DFT (r2SCAN) run on orthorhombic AlCoGa2 in Cmcm, No. 63, (130) slab finished: work function = 4.44 eV
r²SCAN, harmonic run on hexagonal C6Ge4Hf12PbTl in P-6, No. 174 finished: lowest Γ-point optical phonon frequency (r2SCAN, negative if imaginary) = 53 cm-1, highest zone-centre mode frequency from r²SCAN, neglecting LO–TO splitting = 620 cm-1, min. cell-doubling phonon freq. (r2SCAN, imaginary as negative) = 31 cm-1, r2SCAN most negative phonon frequency (0 if no imaginary modes) = 0 cm-1, upper limit of the r2SCAN phonon spectrum = 620 cm-1, average phonon frequency ⟨ω⟩ calculated with r2SCAN = 245 cm-1
r²SCAN+rVV10 run on tetragonal HgInP2 in P-4m2, No. 115 finished: magnetic moment = 0.00 μB/atom
DFT (r2SCAN) run on delta-Al3Pd2, point defect He_i (remark: in a cell of 15 atoms) finished: binding energy Eb of one inserted He atom = -1.23 eV, lattice volume expansion due to a single helium interstitial = 3.4 Å3
DFT (r2SCAN) run on cubic B12Mg8O25Te in P-43m, No. 215 finished: crystal density = 3.14 g/cm3, energy above the lowest-energy combination of other phases = 56 meV/atom, E_coh = 6.15 eV atom⁻¹
DFT (r2SCAN) run on orthorhombic O5S2Sr3Zr2 in Cmc21, No. 36 finished: ΔEf = -3.20 eV atom⁻¹
r²SCAN+rVV10 run on tetragonal BeN2O6 in I-42d, No. 122 finished: crystal density = 1.19 g/cm3, energy above the lowest-energy combination of other phases = 15 meV/atom, E_coh = 4.23 eV atom⁻¹
DFT (r2SCAN) run on orthorhombic AgAsO4Sr in Cmcm, No. 63, (111) slab (remark: perhaps lowered by a distortion) finished: surface energy σ = 0.61 J/m2
rev-vdW-DF2 run on rhombohedral Br2Ge2Te in R-3m, No. 166 finished: ΔEf = -0.36 eV atom⁻¹
DFT (r2SCAN) run on monoclinic BNb11Si11Ta in Cm, No. 8 finished: min. optical phonon freq. (Γ point) = 85 cm-1, highest Γ-point phonon frequency without LO–TO splitting = 507 cm-1
DD-r²SCANH with spin-orbit coupling run on rhombohedral BaHf2O6Pb in R3, No. 146 finished: calculated energy gap = 5.28 eV
hybrid DFT (HSE06) run on monoclinic Ba11Bi4Te5 in Cc, No. 9 finished: calculated minimum direct energy gap = 1.61 eV, calculated E_gap with SO coupling = 1.16 eV
hybrid DFT (HSE06) run on orthorhombic As2GaNa3 in Ibam, No. 72 finished: calculated minimum direct energy gap = 1.40 eV, calculated E_gap with SO coupling = 1.34 eV
hybrid DFT (HSE06) run on orthorhombic AlGa4N5 in Cmc21, No. 36 finished: calculated energy gap = 3.72 eV; vs measured: Al0.2Ga0.8N (alloy, wurtzite, P63mc): band gap = 3.88 eV (film, 295 K, optical transmission)
DFT (r2SCAN) run on tetragonal Li2Mg30O39Zn8 in P-4m2, No. 115 finished: ΔEf = -2.62 eV atom⁻¹
DFT (r2SCAN) run on Sr10Ni5O19 in Immm finished: bulk modulus = 122 GPa